Computed values

compound	space group	system	lab value	method	result
Fe15Co12Cu2Ga3	P-4m2	-	-	DFT (r2SCAN)	density 8.35 g/cm³; energy above competing phases 33 meV/atom; cohesive energy 4.64 eV/atom; states at Fermi level 0.40 per eV per atom
A15 V3Si	-	-	volume 13.24 Å³/atom (diffraction)	DFT (r2SCAN)	volume 13 Å³/atom
ordered Zr1.5Ti0.5Te	P4mm, no. 99	-	-	optB86b-vdW	volume 23 Å³/atom
Co7Ge4	P63/mmc, no. 194	-	-	DFT (r2SCAN)	volume 12 Å³/atom
NaTaSe2	P-6m2, no. 187	-	-	G0W0 with spin-orbit coupling	theoretical band gap 0.8 eV
Ba2Ta2O7	Fd-3m, no. 227	(111)-oriented surface	-	DFT (r2SCAN)	surface energy 0.9 J/m2
Ba3HfO5	P4/mmm, no. 123	-	-	a fit to the RPA's screening (on r2SCAN's bands)	inverse range of the screening 1.36 Å⁻¹
Sr3Te2Br2	R-3m, no. 166	point defect Rb_Sr	-	the study of a defect (r2SCAN+rVV10, against HSE06's band edges, with one trapped carrier's self-interaction removed)	defect's formation energy in mid-gap, under the growth that favours it 0.38 eV
Ta8Os3Ir5Be3Al3Sn5	R3m, no. 160	-	-	DFT (r2SCAN)	energy of formation -0.4 eV/atom
NaLi3Rh2O6	C2/m	(021) surface	-	DFT (r2SCAN)	surface energy 1.1 J/m2
Ti16Ge5N12	P-6m2	-	-	DFT-PBEsol	bulk modulus 218 GPa
LiAlTe2	Pna21	-	-	HSE06+D3	energy of formation -0.8 eV/atom